Simulation summary

tetragonal NiCoPt2Pd (P4mm); PBEsol+DMFT; largest persistent d-electron local moment in the paramagnet: 1.324 μB; max. instantaneous d moment: 1.834 μB; quasi-particle mass in units of the bare band mass: 2.238
triclinic Al3CaGe (P1), neutral aluminum vacancy defect (Vac_Al) (site 2 of 3), 25-atom cell; r2SCAN; electronic density of states near the Fermi level (within about 0.4 eV): 0.377 states/eV per atom
rhombohedral Mo3Si5C8 (R3m); MACE-MPA-0 (machine-learned potential); compression modulus: 179 GPa
tetragonal In7Ir2Ca(100) slab (I4/mmm), 6.8 Å film; PBEsol; E_surf: 1.0 J/m²
monoclinic Mg2C3(010) slab (C2/m), 9.3 Å film; r2SCAN+rVV10; electron affinity: 2.3 eV
NiB (Pnma), (110) surface, 7.8 Å film; r2SCAN; electronic density of states near the Fermi level (within about 0.2 eV): 0.378 states/eV per atom
cubic IrNbMg2(110) slab (F-43m), 13.5 Å film; N12; work function: 3.7 eV
Mn3ZnC (Pm-3m); BEEF-vdW; electronic density of states near the Fermi level (within about 0.4 eV): 0.806 states/eV per atom; spin polarization around the Fermi energy: -30.17 %; largest single-site spin moment (m_max): 2.552 μB; vs experiment: ordered moment 1.3 μB (powder, for Mn, 295 K, neutron diffraction)
orthorhombic MoW2SnS8 (Pmm2), iodine dopant on a sulfur site (I_S) (next to 1 Mo and 2 W), 1 in 16; rev-vdW-DF2; electronic density of states near the Fermi level (within about 0.4 eV): 0.280 states/eV per atom
GdAu2In (Fm-3m), neutral Au vacancy, 32-atom cell, from the pure elements; PBEsol; formation energy E_f: 1.0 eV
triclinic Ti2HfO6 (P1), neutral oxygen vacancy defect (Vac_O) (site 1 of 6), 36-atom cell; HSE06; theoretical largest eigenvalue gap in the neighborhood of the Fermi level: 2.695 eV; largest single-site spin moment (m_max): 0.684 μB
orthorhombic TlF(010) slab (Pmmn), 17.8 Å film; HSE06; theoretical band-gap energy: 4.1 eV
tetragonal Al4GaY5 (P4/mmm); r2SCAN; volume per atom: 23 Å^3/atom
tetragonal AuPt9Nb2 (P4/mmm), neutral antisite platinum on the niobium sublattice (Pt_Nb), 24-atom cell; HSE06; electronic density of states near the Fermi level (within about 0.4 eV): 0.653 states/eV per atom
cubic RbH (Pm-3m), neutral hydrogen vacancy defect (Vac_H), 32-atom cell; r2SCAN; average displacement of first-nearest-neighbor atoms away from the defect site: 0.062 Å; maximum host-atom displacement Δr_max: 0.062 Å
monoclinic AlCuCo(100) slab (P21/m), 7.7 Å film; LDA (remark: doubtful: it includes the strain energy of another functional's geometry); E_surf: 2.3 J/m²